* TiLi2 (P6_3/mmc, #194): SevenNet-0 (machine-learned potential) (remark: without LO-TO splitting) highest zone-center phonon 598 cm-1
* ordered InP0.2As0.4Sb0.4 (R3m, #160): PET-OMat-S (machine-learned potential) (remark: without LO-TO splitting) highest zone-center phonon 279 cm-1
* InGe2TaO6 (P4/mmm, #123): MACE-MPA-0 (machine-learned potential) (remark: without LO-TO splitting) highest zone-center phonon 773 cm-1
* rock-salt HfN: AM05 (remark: without LO-TO splitting) highest zone-center phonon 500 cm-1
* Ru4N (Pm-3m, #221): DFT (PBEsol) (remark: doubtful; without LO-TO splitting) highest zone-center phonon 450 cm-1
* Ag3NbO4 (C2/c, #15): MACE-MPA-0 (machine-learned potential) (remark: without LO-TO splitting) highest zone-center phonon 684 cm-1
* sylvite (KCl): DFT (PBE) (remark: without LO-TO splitting) highest zone-center phonon 126 cm-1 [experimental value: highest zone-centre phonon = 145.4 cm⁻¹]
* MgInAlO4 (R3m, #160), +2% uniaxial strain parallel to [1-100]: DFT (PBEsol) (remark: without LO-TO splitting) highest zone-center phonon 704 cm-1
* rock-salt ZrN: DFT (PBE) (remark: without LO-TO splitting) highest zone-center phonon 480 cm-1
* RuCoAl2 (P4/mmm, #123), -0.8% equibiaxial strain in (001): DFT (PBEsol) (remark: without LO-TO splitting) highest zone-center phonon 387 cm-1
* BaCaTi2O6 (P4/mmm), +1.5% biaxial strain in the (001) plane, other dimensions held: rigid-ion Morse (force field) (remark: without LO-TO splitting) highest zone-center phonon 739 cm-1
* hexagonal-diamond Ge: r2SCAN meta-GGA (remark: without LO-TO splitting) highest zone-center phonon 299 cm-1 [experimental value: highest zone-centre phonon = 299 cm⁻¹ (4-layer polytype, powder, Raman)]
* SnSi5Ge6 (C2, #5), -2% equibiaxial strain in (010): GFN1-xTB (tight binding) (remark: without LO-TO splitting) highest zone-center phonon 356 cm-1
* Zn2SeTe (P-4m2), +2% uniaxial strain along [110], other dimensions held: PET-MAD-S 1.6+D3(BJ) (machine-learned potential) (remark: without LO-TO splitting) highest zone-center phonon 194 cm-1
* tetragonal TlInSe2 (I4/mcm, #140): optB88-vdW (remark: without LO-TO splitting) highest zone-center phonon 219 cm-1
* ordered Hf0.25Zr0.25Ti0.5O2 (Cm, #8), uniaxial ε_[010] = -3%, ε_⊥ = 0: r2SCAN meta-GGA (remark: without LO-TO splitting) highest zone-center phonon 880 cm-1